In the lab, unstrained Fe0.25Pt0.75 (alloy, Fm-3m) shows a saturation moment per atom of 0.94 μB (4.2 K, magnetization). L12 FePt3 (-1.5% uniaxial strain along [110]) was studied in AM05 (remark: not the ground state), where its net magnetic moment μ equals 1.07 μB per atom.
L12 Fe3Ge (+0.8% biaxial strain in the (001) plane) was studied in PBEsol+DMFT, where its largest long-lived d-shell local moment in the paramagnetic state equals 1.873 μ_B and its largest instantaneous d-electron local moment equals 2.365 μ_B.
Within DFT (LDA), hexagonal scandium niobium boride (Sc2NbB6) (#191) is found to have a frequency of the lowest Γ-point optical mode (negative values denote imaginary frequencies) of 283.8 cm⁻¹.
rhombohedral CdY4Zn2Al intermetallic (#166) was studied in PET-OMAD-S (machine-learned potential), where its formation energy from the elements equals -0.38 eV atom⁻¹.
Within PET-MAD-S 1.6 (machine-learned potential), orthorhombic In2Ga3BN6 (#25) is found to have a formation energy from the elements of -0.32 eV atom⁻¹.
Within DFT (PBEsol), InGa3P2Sb2 (P-4m2) (-3% biaxial strain in the (001) plane, other dimensions held) is found to have a calculated energy gap of 0.20 eV.
Within LAK, monoclinic ordered Ga0.75Al0.25Sb0.75As0.25 (#6) (remark: doubtful: it includes the strain energy of another functional's geometry) is found to have a formation energy from the elements of -0.28 eV atom⁻¹.
monoclinic HfSiGe2O8 (#12) was studied in DFT (r2SCAN), where its directionally averaged hole effective mass (harmonic mean) equals 1.610 m₀.
Within SOGGA11, MgScCuSn (F-43m) is found to have a ρ0λ averaged over transport directions of 22.49 10⁻¹⁶ Ω m², a ν_VRH of 0.335, a longitudinal wave velocity of the polycrystalline aggregate of 4.266 km/s, a polycrystalline transverse sound velocity of 2.123 km/s and a ΘD (elastic) of 258.8 K.
Within DFT (r2SCAN), KTlCu2BrCl3 (P1) is found to have a formation energy from the elements of -1.10 eV atom⁻¹.
Within MS2, cubic Cd3GeN (#221) is found to have a D(E) averaged from about 0.2 eV below to about 0.2 eV above EF of 0.469 states/eV per atom.
tetragonal copper vanadium telluride (Cu2VTe4) (#111) was studied in r²SCAN+D3(BJ), where its calculated density equals 5.952 g cm⁻³, its average nearest-neighbor distance equals 2.519 Å, its a-axis lattice constant equals 5.722 Å, its c-axis lattice parameter equals 5.866 Å and its Te–neighbour distance averaged over the 3 closest atoms equals 2.536 Å.
Within DFT (PBEsol), rhombohedral francium potassium bromide (FrKBr2) (#166) is found to have a static dielectric constant of 5.9.
cubic ScPtCuZn intermetallic (#216) was studied in DFT (r2SCAN) (remark: without LO-TO splitting), where its maximum zone-center phonon frequency (no LO-TO splitting) equals 255 cm⁻¹.
rhombohedral yttrium gallium aluminum nitride (Y2Ga2AlN5) (#160) was studied in DFT (r2SCAN), where its volume equals 13.8 Å^3/atom.
Within SCAN, tetragonal barium magnesium silver silicide (BaMgAg2Si) (#119) (on the lattice of BaMgAg2Al) is found to have a D(E) averaged from about 0.2 eV below to about 0.2 eV above EF of 0.434 states/eV per atom.
Within DFT (LDA), cubic Mg2YAg intermetallic (#216) is found to have a calculated energy gap of 0.00 eV.
hexagonal ordered RbZnAs0.5Sb0.5 (#187) was studied in PET-OMat-S (machine-learned potential), where its volume equals 32.3 Å^3/atom.
hexagonal lithium vanadium telluride (LiVTe2) (#194) (+2% biaxial strain in the (0001) plane) was studied in DFT (PBEsol), where its frequency of the lowest Γ-point optical mode (negative values denote imaginary frequencies) equals 37.17 cm⁻¹.
CsInO2 (R-3m) was studied in DFT (LDA), where its volume equals 16.5 Å^3/atom.
monoclinic zirconium nickel silicide (Zr2NiSi) (#11) was studied in vdW-DF-C09, where its D(E) averaged from about 0.2 eV below to about 0.2 eV above EF equals 0.986 states/eV per atom.
Within PET-MAD-S 1.6 (machine-learned potential), monoclinic InGaBSb3 (#8) is found to have a volume of 26.4 Å^3/atom.
NiSnF6 (R-3) (at 5 GPa) was studied in hybrid DFT (HSE06), where its maximum local spin moment equals 1.805 μ_B.
Within DFT (r2SCAN), orthorhombic ordered Rb0.75Na0.25I (#65) is found to have a formation energy from the elements of -1.76 eV atom⁻¹.